DFT results

* NbWTe4 [P-6m2]: rVV10 (remark: without LO-TO splitting) highest zone-center phonon frequency 244 cm-1
* HfNbTi2Si4 [Pmmm], (100) biaxial strain, ε = -1.6%: DFT (PBEsol) volume 15 Å³/atom
* cubic perovskite SrNbO3 [Pm-3m]: DFT (PBEsol) bulk modulus 190 GPa
* InAlPAs [Pmm2], sheared by +3.6% between the [100] and [010] axes: DFT (PBEsol) hole mass (harmonic mean over directions) 0.178 m_e, energy relative to the unstrained cell 2.420 meV/atom, shear stress 0.895 GPa
* K2TaSbO6 [R-3], on the lattice of Ag2TaSbO6: HSE06@PBE calculated band gap 4.8 eV
* cadmium(II) iodide (CdI2), two-dimensional (2D) nanosheet: hybrid DFT (HSE06) calculated smallest direct gap 3.745 eV
* BiSbAs2O10 [P-1], (100) biaxial strain, ε = +2%: DFT (PBE) lattice constant a 5.521 Å, lattice constant b 5.881 Å, lattice constant c 7.547 Å, density 4.969 g/cm³, mean distance to the nearest neighbour 1.809 Å, shortest distance from Bi to its first shell of neighbours 2.102 Å
* ZrPtS4 [P2/m]: PBE+D3(BJ) density 5.829 g/cm³, mean distance to the nearest neighbour 2.449 Å, lattice constant a 5.627 Å, lattice constant b 3.607 Å, lattice constant c 5.826 Å, β of the conventional cell 92.91 °
* heptascandium decachloride (Sc7Cl10) [C2/m], (001) biaxial strain, ε = -1%: SevenNet-l3i5 (machine-learned potential) volume 26 Å³/atom; vs measured: unstrained Sc7Cl10 (C2/m): volume 23.71 Å³/atom (diffraction)
* HfZr2WF12 [R-3m], +1.5% axial strain in the [1-100] direction: r2SCAN+SOC density of states within about 0.4 eV of the Fermi level 0.490 states/eV per atom
* siderite (ferrous carbonate) [R-3c], (0001) biaxial strain, ε = -1.6%: DFT (LDA) calculated band gap 0.0 eV
* PtPdTe4 [P2_1/c], -1.2% axial strain in the [001] direction: PET-OMAD-S (machine-learned potential) volume 24 Å³/atom
* SnC2O6 [C2], sheared by +2.25% between the [001] and [010] axes: HSE06@PBE calculated smallest direct gap 5.194 eV
* silicon dioxide (SiO2) [P1], (001) biaxial strain, ε = +0.5%: PET-MAD-S 1.6 (machine-learned potential) volume 17 Å³/atom; vs measured: unstrained SiO2 (P1): volume 14.74 Å³/atom (diffraction)
* cuprostibite (dicopper antimonide), (001) biaxial strain, ε = -1.5%: DFT (r2SCAN) density of states within about 0.2 eV of the Fermi level 0.279 states/eV per atom, energy relative to the unstrained cell 3.325 meV/atom, mean in-plane stress, positive in tension -2.315 GPa
* AgInBr2 [P-3m1], +4.5% biaxial (0001) strain at constant perpendicular cell length: MACE-MPA-0 (machine-learned potential) energy relative to the unstrained cell 18.13 meV/atom, mean in-plane stress, positive in tension 1.946 GPa
* manganese(II) telluride (MnTe) [Cmcm]: DFT (PBEsol) lattice constant b 7.351 Å, density 7.131 g/cm³, mean distance to the nearest neighbour 2.752 Å; vs measured: MnTe (hexagonal, P63/mmc): density 6 g/cm³ (298 K)
* M'-YTaO4 [P2/c], -2.4% biaxial strain in the (001) plane: PET-MAD-S 1.6+D3(BJ) (machine-learned potential) volume 12 Å³/atom; vs measured: unstrained YTaO4 (P2/c): volume 12.25 Å³/atom (diffraction)
* MoSeTe, two-dimensional (2D) nanosheet, biaxial strain ε∥ = +1%: SevenNet-0 (machine-learned potential) lowest optical phonon at the zone centre (negative if imaginary) 92.09 cm⁻¹
* NbIr3 [Pm-3m]: optB88-vdW elastic constant C44 235.4 GPa, Poisson's ratio (Hill average) 0.241, longitudinal speed of sound in a polycrystal 5.621 km/s, transverse speed of sound in a polycrystal 3.285 km/s, elastic Debye temperature 437.3 K
* WHfCSi [R3m]: PET-OMAD-S (machine-learned potential) (remark: doubtful: it relaxed to a cell whose proportions differ from the given one's by over 8%) lowest optical phonon at the zone centre (negative if imaginary) 114.1 cm⁻¹
* Sc3YGaN5 [R3m]: DFT (PBE) hole mass (harmonic mean over directions) 0.571 m_e
* PtNiSi2 [Pmn2_1], (010) biaxial strain, ε = -2.4%: DFT (PBEsol) density of states within about 0.2 eV of the Fermi level 0.283 states/eV per atom
* monoclinic CoSb2 [P21/c]: DFT (PBE) shortest distance from Co to another atom 2.514 Å